- N [No. 205]: DFT-PBEsol computed band gap E_g 7.08 eV; vs experimental value: N2 (Pa-3): optical gap = 8.5 eV (film, 6 K, VUV absorption)
- Sc2IrNi2Pt [C2/m]: DFT-HSE06 computed band gap E_g 0.00 eV
- C₂₈H₁₆S₂ [No. 14], external pressure of 1.5 GPa: HSE06+D3(BJ) computed band gap E_g 2.39 eV
- HfZrTaSe₆ [No. 8], lattice fixed to that of HfZrTaS₆: v2-sregTM computed band gap E_g 0.00 eV
- C₁₉H₁₄F₆N₂ [No. 2], external pressure of 1.5 GPa: HSE06+D3 computed band gap E_g 2.56 eV
- SbScO₃ [No. 160]: DFT-r2SCAN computed band gap E_g 3.89 eV
- antifluorite Li2S [Fm-3m]: GW (G₀W₀@PBE) computed band gap E_g 5.09 eV
- MgCoNi₃O₈ [No. 166], (112̄0) in-plane biaxial strain of +3%, no out-of-plane cell relaxation: DFT-HSE06 computed band gap E_g 0.00 eV
- TiN [No. 139]: DFT-HSE06 computed band gap E_g 0.00 eV; vs experimental value: TiN (rock-salt (B1), Fm-3m): band gap = 0 eV (a metal, no gap)
- Zr₄Pd₄In₂BiSb [No. 82]: DFT-HSE06 computed band gap E_g 0.66 eV
- Co₂PdFe₄ [No. 107], under biaxial strain of +1.6% in the (110) plane: DFT-HSE06 computed band gap E_g 0.00 eV
- C₈H₁₈N₂O₄ [No. 12]: optB86b-vdW computed band gap E_g 4.92 eV
- MgHf₄N₅ [No. 87], ε_[001] = +1.5%, uniaxial: WC computed band gap E_g 0.00 eV
- Ni₅In₂ [No. 66]: DFT-HSE06 computed band gap E_g 0.00 eV
- PdPt₂Sb₂ [No. 166], ε_[112̄0] = +2%, uniaxial: SG4 computed band gap E_g 0.00 eV
- MgScSn₆ [No. 123]: DFT-HSE06 computed band gap E_g 0.00 eV